Q: What does HSE06 give for Sr2MgAl3 (space group Cm)?
A: The average volume per atom is 26.9 Å^3/atom.
Experimentally, Sr2MgAl3 (P63/mmc) has a volume of 29.69 Å³/atom (293 K, diffraction).

Q: What does HSE06 give for Ag3InAl2Se6 (space group I212121)?
A: The formation enthalpy is -0.70 eV/atom.

Task: estimate the MACE-MPA-0 (machine-learned potential) result for KAg3CdC6N6 (space group P312) (remark: doubtful: it relaxed to a cell whose proportions differ from the given one's by over 8%).
Answer: lowest zone-center optical phonon frequency (negative if imaginary) 35.07 cm^-1

Q: What does r2SCAN+rVV10 give for ordered Zr0.5Ti1.5CoNiGe2 (space group Pm)?
A: The calculated electronic band gap is 0.00 eV.

Task: estimate the vdW-DF-C09 result for Mg4Sc5Ni (space group P4/mmm).
Answer: density of states within about 0.2 eV of the Fermi energy 0.999 states/eV per atom

Task: estimate the HSEsol result for AgTi4 (space group R-3m) (constrained to the AgAl4 lattice).
Answer: calculated electronic band gap 0.00 eV

Task: estimate the MACE-MPA-0 (machine-learned potential) result for FeZn2 (space group Pnma).
Answer: bulk modulus B 111 GPa

Q: What does r2SCAN+D3(BJ) give for Al2SbAsS6Se2 (space group P1) (remark: doubtful: it includes the strain energy of another functional's geometry)?
A: The formation enthalpy is -0.56 eV/atom.